Simulation summary

ordered Zr0.2Ti0.8O2 (P-3m1, no. 164) by rVV10 -> volume 12.4 Å³ per atom
Ag2TeCl6 (R-3, no. 148), +1% biaxial strain in the (11-20) plane, other dimensions held by HSE06+D3(BJ) -> calculated smallest direct gap 3.582 eV
Sr2TeSe2 (I4/mmm, no. 139), at 1 GPa by vdW-DF-cx -> hole mass (harmonic mean over directions) 0.509 m_e
HfSnPt2S8 (P2/m, no. 10) by rVV10 -> lowest optical phonon at the zone centre (negative if imaginary) 29.49 cm⁻¹
K2HfBr5I (I4mm) by hybrid DFT (HSE06) -> calculated band gap 3.69 eV
Zn3Cd3S5Se (P1), on the lattice of Mg3Zn3S5Se by DFT (PBEsol) -> hole mass (harmonic mean over directions) 0.365 m_e
C8H2Cl4O4 (C2/m, no. 12), at 3 GPa by HSE06+D3 -> volume 12.5 Å³ per atom
α-HgS, +1.5% biaxial strain in the (11-20) plane, other dimensions held by rMS-RPBEl -> calculated band gap 2.04 eV [expt.: unstrained HgS (P3221): band gap 2.0 eV]
Ta2MoSe2Te4 (P3m1) by DFT (LDA) -> calculated band gap 0.00 eV
VRuPd2 (P4/mmm) by AM05 -> energy of formation -0.14 eV per atom
ordered CdS0.8Se0.2 (I4/m, no. 87), -2% uniaxial strain along [001] by mBJ -> median energy of the optical transitions 5.574 eV
ordered Rb0.5K0.5CO (Cmcm, no. 63), -1.5% uniaxial strain along [010] by DFT (r2SCAN) -> mean electron mass 0.64 electron masses
Co2TiSi2 (I4/mmm, no. 139) by hybrid DFT (HSE06) -> bulk modulus 205 GPa
NaLi2AcP2 (P-3m1, no. 164), +0.8% uniaxial strain along [0001] by hybrid DFT (HSE06) -> calculated band gap 1.47 eV
Ga4Al3Sb4As3 (Imm2, no. 44) by DFT (LDA) (remark: doubtful) -> mean electron mass 0.05 electron masses
PtAg3Cu4 (Pmm2), +1.5% biaxial strain in the (010) plane, other dimensions held by EAM (force field) -> energy relative to the unstrained cell 4.979 meV/atom, mean in-plane stress, positive in tension 3.598 GPa